DFT results

Ta$_{3}$CN$_{2}$ (Amm2, orthorhombic) by GGA-PBE → V/N 12 Å3/atom
cubic tricesium hexafluoroaluminate, uniaxially strained by +2% along [111] by MACE-MPA-0 (machine-learned potential) → V/N 21 Å3/atom [experimental value: unstrained Cs3AlF6 (Fm-3m): volume 20.26 Å³/atom (diffraction)]
indium monosulfide (P-6m2, hexagonal) by r2SCAN+D3(BJ) → V/N 26 Å3/atom [experimental value: InS (Pnnm): volume 23.29 Å³/atom (diffraction)]
HfTaO4 (P21/c) by GGA-PBE → V/N 12 Å3/atom